First-principles data

Task: estimate the r²SCAN+D3(BJ) result for Pd4In3Sn3 in Pm.
Answer: DOS near E_F (about ±0.4 eV) 0.348 states/eV per atom

Q: What does r2SCAN give for RuAl2Mo2C5 in R3m?
A: The ΔE_f is 0.30 eV atom⁻¹.

Task: estimate the LDA result for Hf2TaSnS8 in P3m1.
Answer: average volume per atom 20.3 Å3/atom

Q: What does PET-OMat-S (machine-learned potential) give for AlRu7 in Fm-3m?
A: The ΔE_f is 0.04 eV atom⁻¹.

Task: estimate the r2SCAN result for Fe2Pd9Bi in I4/mmm (at 10 GPa) (remark: not the ground state).
Answer: calculated energy band gap 0.00 eV

Task: estimate the r2SCAN result for Ca2SnTe3 in P-3m1.
Answer: calculated energy band gap 1.61 eV

Task: estimate the PBEsol result for PtCuAsO in P4/nmm.
Answer: average volume per atom 16.4 Å3/atom

Q: What does HSE06 give for MnFe8Co3Pd4 in P4mm?
A: The DOS near E_F (about ±0.4 eV) is 0.292 states/eV per atom, the spin polarization near the Fermi level is -34.05 % and the largest local spin magnetic moment μ_spin is 3.441 μB.

Task: estimate the rSCAN result for MgCuNiIn in F-43m.
Answer: ΔE_f -0.15 eV atom⁻¹

Task: estimate the PBEsol result for RuGe in C2/m (-2% uniaxial strain parallel to [001]).
Answer: largest Ru–ligand distance in the first coordination shell 2.896 angstrom

Task: estimate the r2SCAN result for Cs2PuO2Br4 in C2/m.
Answer: reciprocal of the direction-averaged inverse hole effective mass 1.646 m₀ and largest local spin magnetic moment μ_spin 2.316 μB

Task: estimate the PET-OMAD-S (machine-learned potential) result for In2MoO6 in I-42m.
Answer: lowest optical-branch frequency at the BZ center (negative for an imaginary mode) 75.03 1/cm

Task: estimate the PBEsol result for Gd2C (digadolinium carbide) in R-3m (-1% uniaxial strain parallel to [0001]).
Answer: net magnetization 5.11 Bohr magnetons per atom
Experiment gives unstrained Gd2C (anti-CdCl2-type layered rhombohedral, R-3m) a saturation moment per atom of 5.2 μB (single crystal, 2 K, vibrating sample magnetometry).

Task: estimate the r2SCAN result for LaPt2SbAs in P4/nmm.
Answer: theoretical density 11.28 g cm⁻³, average nearest-neighbor distance 2.742 angstrom, a 4.616 angstrom, length of lattice vector c 10.03 angstrom and d_avg (Pt site to first-shell neighbours) 2.605 angstrom

Task: estimate the HSE06 result for BeCdHgSe3 in Cm.
Answer: calculated minimum vertical band gap 1.505 eV, Voigt–Reuss–Hill shear modulus 23.75 GPa, Young's modulus (Voigt–Reuss–Hill average) 62.66 GPa, VRH Poisson's ratio 0.319, longitudinal wave velocity of the polycrystalline aggregate 3.762 km/s and transverse acoustic velocity v_T in polycrystalline form 1.940 km/s

Q: What does MACE-MPA-0 (machine-learned potential) give for Sn6SSeTe4 in Cm?
A: The ΔE_f is -0.26 eV atom⁻¹.

Q: What does TPSS give for HfNi2Si2 in I4/mmm (-1% uniaxial strain parallel to [110])?
A: The DOS near E_F (about ±0.2 eV) is 0.529 states/eV per atom.

Q: What does PET-OMat-S (machine-learned potential) give for Cs2SnBrCl3I2 in Aem2?
A: The highest phonon frequency at q = 0 for the cell used in the calculation is 262.6 1/cm and the relative energy vs. Fmm2 ordering is 2.941 meV per atom.

Q: What does PBEsol give for antiperovskite Sr3GeO in Pnma ((001) plane strained biaxially by +1.5%)?
A: The reciprocal of the direction-averaged inverse hole effective mass is 0.170 m₀, the strain energy per atom is 3.002 meV per atom and the mean in-plane stress σ_∥ (positive = tensile) is 1.301 GPa.

Q: What does PET-OMat-S (machine-learned potential) give for ReCoGe in P-62m?
A: The lowest optical-branch frequency at the BZ center (negative for an imaginary mode) is 110.4 1/cm.

Task: estimate the GW (G0W0@HSE06) result for Ruddlesden–Popper K3Cd2F7 in I4/mmm.
Answer: strong optical absorption onset E_onset at 10 μm⁻¹ 9.478 eV, spectral reflectance at 589 nm 2.373 %, refractive index at a wavelength of 589 nm 1.364, extinction coefficient k at 589 nm 0.000, refractive index at a wavelength of 193 nm 1.422 and extinction coefficient k at 193 nm 0.000

Q: What does PET-OMAD-S (machine-learned potential) give for BeO (beryllium oxide) in Fm-3m?
A: The average volume per atom is 5.9 Å3/atom.
In experiments on BeO (P63mc), the volume is 6.90 Å³/atom (diffraction).

Q: What does LDA give for In5N2P2Sb in I-4m2?
A: The calculated energy band gap is 0.00 eV.

Q: What does MACE-MPA-0 (machine-learned potential) give for Ba6Zn2HgIn3 in Immm (+4.5% shear strain between [010] and [100])?
A: The strain energy per atom is 4.852 meV per atom and the shear stress σ_s is 0.927 GPa.

Q: What does BEEF-vdW give for BeK2SiTeSe3 in P1 (remark: doubtful: it includes the strain energy of another functional's geometry)?
A: The ΔE_f is -0.79 eV atom⁻¹.

Q: What does r²SCAN+D3(BJ) give for C4HN5 in P21/c ((010) plane strained biaxially by +1.6%)?
A: The largest N–ligand distance in the first coordination shell is 1.339 angstrom.

Task: estimate the SOGGA11 result for K3Ag3SbAs in R3m (at 6 GPa).
Answer: median optical transition energy 2.775 eV

Task: estimate the MS0 result for In3Al3P4As2 in P3m1 ((0001) plane strained biaxially by +3%).
Answer: reciprocal of the direction-averaged inverse hole effective mass 0.263 m₀, strain energy per atom 20.22 meV per atom and mean in-plane stress σ_∥ (positive = tensile) 4.429 GPa

Task: estimate the SevenNet-0 (machine-learned potential) result for PbMoF6 in R-3m (remark: without LO-TO splitting).
Answer: ω_max(Γ) 566 1/cm

Task: estimate the HSE06 result for AuPTe in Cm (-2.4% uniaxial strain parallel to [010]).
Answer: calculated energy band gap 0.00 eV

Q: What does MACE-MPA-0 (machine-learned potential) give for Fe2PtAu3Ir2 in Pmmm (+0.8% biaxial strain in the (010) plane)?
A: The average volume per atom is 15.5 Å3/atom.

Task: estimate the revTPSS result for ZrTiGe2Se2 in P4mm.
Answer: ΔE_f -1.05 eV atom⁻¹